Calculated properties

ZrCd2 intermetallic (I4/mmm), (110) surface, 11.0 Å thick film by DFT (PBEsol) → mean distance to the nearest neighbour 3.001 Å, distance between the film's outermost nuclei 8.874 Å, shortest distance between two atoms 2.971 Å
Mo2SSe3 (P3m1), neutral S vacancy, 24-atom cell by vdW-DF2 → theoretical gap between filled and empty levels 0.034 eV
Hg3MgS2O2 (P3m1) by DFT (PBEsol) (remark: doubtful: the cell and its end members may not have kept one structure) → energy of mixing from MgHg3O4 and MgHg3S4 in the P3m1 structure 65.88 meV/atom
cadmium chloride CdCl2 (R-3m), free-standing 2D crystal, 4 monolayers by revPBE+D3(BJ) → theoretical smallest direct gap 3.781 eV [experiment: bulk CdCl2 (R-3m): band gap = 6.4 eV (single crystal, near-normal-incidence reflectance)]
VFeO4-II by PBE+U (remark: not the ground state) → largest spin moment on one atom 4.226 μB [experiment: VFeO4 (P-1): ordered moment = 4.51 μB (for Fe, the largest of three sites, along the ellipse's major axis, at 2 K, by neutron diffraction)]
CaAgP (P-62m) by DFT (PBEsol) → volume 19 Å³/atom [experiment: volume = 19.93 Å³/atom (diffraction)]
MoNbSSe3 (P3m1), neutral Mo on the Nb site (Mo_Nb), supercell size: 24 atoms by GFN1-xTB (tight binding) (remark: doubtful: it relaxed to a cell whose proportions differ from the given one's by over 8%) → density of states within about 0.4 eV of the Fermi level 0.405 states/eV per atom
Si5Ge3Sn2 (R3m) by DFT (PBE) → shear modulus (Hill average) 39.37 GPa, Young's modulus (Hill average) 97.33 GPa, elastic constant C11 110.9 GPa, elastic constant C12 36.85 GPa, elastic constant C13 31.03 GPa
VPtNi intermetallic (Pmmm), (110) surface, 8.5 Å thick film by DFT (PBEsol) → surface energy 2.4 J/m2
lithium gold phosphide Li2AuP (P63/mmc), (0001) surface, 3.9 Å thick film by DFT (PBE) → density of states within about 0.2 eV of the Fermi level 0.066 states/eV per atom
PtTe (R-3m), In substituting for Pt, 1 in 14 by DFT (PBEsol) → lattice constant a 3.991 Å, lattice constant c 19.83 Å, mean distance from the doped site to its 6 nearest neighbours 2.828 Å, change in volume per atom 1.352 %
lead bismuth zirconium oxide PbBi2ZrO6 (R3), neutral Pb on the Bi site (Pb_Bi) (site 2 of 2), supercell size: 30 atoms by WC (remark: doubtful: the moment doesn't fit the electron count, so bands are partly filled on this k-mesh) → net spin moment of the cell 0.875 μB, largest spin moment on one atom 0.184 μB
PdAuSn8 (C222) by PET-OMAD-S (machine-learned potential) → bulk modulus 61 GPa
alpha-quartz GeO2 (0001) surface, 9.5 Å thick film by DFT (PBEsol) → electron affinity 4.9 eV
TiTaAl2 intermetallic (Pmmm), (110) surface, 9.3 Å thick film by DFT (PBE) (remark: doubtful: it includes the strain energy of another functional's geometry) → surface energy 1.8 J/m2
Mo2CSi (100) surface (Pmn21), 7.5 Å thick film by r2SCAN meta-GGA → surface energy 2.7 J/m2
cobalt nickel silicide CoNi3Si8 (Pmmm), neutral Ni vacancy (V_Ni) (site 1 of 2), supercell size: 24 atoms by DFT (PBEsol) → mean outward shift of the defect site's first shell of neighbours -0.122 Å, largest shift of a host atom 0.144 Å
Al3Co6TaNiTi (Pmm2) by DFT (PBEsol) → formation energy -0.3 eV/atom
indium gallium aluminum arsenide InGa2Al2As5 (R3m), (11-20) surface, 4.1 Å thick film by DFT (PBE) (remark: doubtful: it includes the strain energy of another functional's geometry) → surface energy 0.4 J/m2
Pb3SnSeTe3 (P4/mmm), (110) surface, 9.7 Å film by DFT (PBE) → ionization potential 4.2 eV
tungsten molybdenum germanide WMoGe4 (Cmme), (110) surface, 8.1 Å thick film by DFT (PBE) → work function 4.6 eV
β-Si3N4, C substitutional on N (C_N) (site 2 of 2), on 1 of 16 sublattice sites by DFT-LDA (remark: doubtful: it includes the strain energy of another functional's geometry) → substitution energy 4.4 eV
SnSi2Ge3 (010) surface (Imm2), H-capped slab of thickness 12.3 Å by DFT (PBE) → surface energy relative to the bulk and H2 molecules 0.241 J/m²
tungsten molybdenum vanadium sulfide W2MoVS8 (Pmm2), Bi substitutional on W (Bi_W) (site 2 of 2), on 1 of 4 sublattice sites by PBE+D3(BJ) (remark: doubtful: the average over energy may be far from the value at the Fermi level itself, and can even change the other way) → density of states within about 0.4 eV of the Fermi level 0.269 states/eV per atom